Formula	Symmetry	System	Functional	Remark	Result	observed
calcite-type vanadium borate	-	-	DFT (r2SCAN)	-	net spin moment 0.4 Bohr magnetons per atom	saturation moment per atom = 0.362 μB (single crystal, static magnetisation)
GaN (gallium nitride)	-	-	optB88-vdW	-	lattice constant a 3.214 Å; unit-cell parameter c 5.242 Å	a = 3.189, c = 5.186 Å (wurtzite, single crystal, 5e+19 carriers per cm³, 298 K, high-pressure grown platelets)
Sr-åkermanite (strontium magnesium disilicate)	P-42_1m, No. 113	-	DFT (r2SCAN)	-	volume per atom 14 Å³/atom	volume = 13.81 Å³/atom (293 K, diffraction)
corundum-type Mg4Ta2O9	P-3c1	-	r2SCAN+rVV10	the highest polar mode's	ωTO(Γ) 770 1/cm	-
Sr4V2O21Se6	Fdd2, No. 43	-	r2SCANh	-	formation enthalpy -1.9 eV atom⁻¹	-
perovskite potassium magnesium fluoride	Pm-3m, No. 221	-	DFT (r2SCAN)	-	c33 155 GPa; c44 51.6 GPa; c66 51.6 GPa	C44 = 50 GPa (298 K, ultrasonic pulse superposition)
rutile germanium dioxide	-	-	r2SCAN0	-	volume per atom 9 Å³/atom	volume = 9.22 Å³/atom (diffraction)
CuBaSeF	P4/nmm, No. 129	-	optB88-vdW	-	formation enthalpy -2.2 eV atom⁻¹	-
NdAlO3 (neodymium aluminate)	R-3c, No. 167	-	DFT (PBE)	-	lattice constant a 5.385 Å; unit-cell parameter c 13.011 Å	a = 5.319, c = 12.91 Å (rhombohedral, hexagonal cell)
Ba4NaSb3O12	Im-3m, No. 229	-	HSE06+D3	-	volume per atom 14 Å³/atom	volume = 14.18 Å³/atom (298 K, diffraction)
monoclinic tungsten trioxide	P2_1/c, No. 14	-	vdW-DF3-opt2	-	volume per atom 13 Å³/atom	volume = 13.22 Å³/atom (diffraction)
NbCsB2O6	Pmn2_1, No. 31	on the r2SCAN structure	G0W0 from r2SCAN, plus r2SCAN's shift by spin-orbit coupling	-	calculated VBM–CBM gap 5.8 eV	-